First-principles data

Within r2SCANh, GeSi4 (Cm) is found to have a calculated widest gap near the Fermi level of 1.325 eV and a calculated gap between filled and empty levels of 1.325 eV. Experimentally, Si0.8Ge0.2 (alloy, amorphous) has an optical gap of 1.62 eV (film, hydrogenated (a-Si1-xGex:H), glow discharge).

A neutral missing N atom in Al6C3N2 (R-3m, no. 166) (33-atom cell) was studied in HSE06 (remark: doubtful), where its calculated widest gap near the Fermi level equals 0.840 eV and its net spin moment of the cell equals 1 μB.

Li4ZrTiO6 (C2) was studied in r2SCAN, where its calculated widest gap near the Fermi level equals 3.467 eV and its calculated gap between filled and empty levels equals 3.467 eV.

Within r2SCAN, Zn on the Ag site (next to 3 Br and 3 Cl) in Ag3ClBr2 (P-3m1, no. 164) (1 in 12) is found to have a calculated widest gap near the Fermi level of 0.955 eV and a calculated gap between filled and empty levels of 0.000 eV.

A neutral missing Al atom (site 2 of 3) in Al3GaN4 (Pmn2_1, no. 31) (32-atom cell) was studied in HSE06@PBE, where its calculated widest gap near the Fermi level equals 2.773 eV, its calculated gap between filled and empty levels equals 1.402 eV, its net spin moment of the cell equals 1 μB and its largest spin moment on one atom equals 0.170 μB. Experimentally, Al0.75Ga0.25N (alloy, wurtzite, P63mc) has a band gap of 5.25 eV (film, 300 K, deep-UV photoluminescence).

A neutral missing Sn atom in Sn2RbAsBr2 (P-6m2, no. 187) (24-atom cell) was studied in HSE06, where its calculated widest gap near the Fermi level equals 0.789 eV and its calculated gap between filled and empty levels equals 0.789 eV.

Within LDA, SnSiO4 (Cmmm, no. 65) is found to have a calculated widest gap near the Fermi level of 2.079 eV and a calculated gap between filled and empty levels of 2.079 eV.

Ga4Ag4S6TeSe (P1, no. 1) was studied in r2SCAN0, where its calculated widest gap near the Fermi level equals 2.721 eV and its calculated gap between filled and empty levels equals 2.721 eV.

SnGeO4 (Pnc2) was studied in PBE, where its calculated widest gap near the Fermi level equals 1.005 eV and its calculated gap between filled and empty levels equals 1.005 eV.

Within r2SCAN+D3(BJ), Al3GaO6 (Cm, no. 8) is found to have a calculated widest gap near the Fermi level of 4.693 eV and a calculated gap between filled and empty levels of 4.693 eV. In the lab, Al3GaO6 (alloy, R-3c) shows a band gap of 7.88 eV (film, XPS energy-loss onset).

Ga2InN3 (P6_3mc, no. 186) was studied in PBE, where its calculated widest gap near the Fermi level equals 0.629 eV and its calculated gap between filled and empty levels equals 0.629 eV.

Within revTPSS, MgZnO2 (Pm) is found to have a calculated widest gap near the Fermi level of 1.705 eV and a calculated gap between filled and empty levels of 1.705 eV. Experiment gives Mg0.5Zn0.5O (alloy) a band gap of 4.5 eV (film).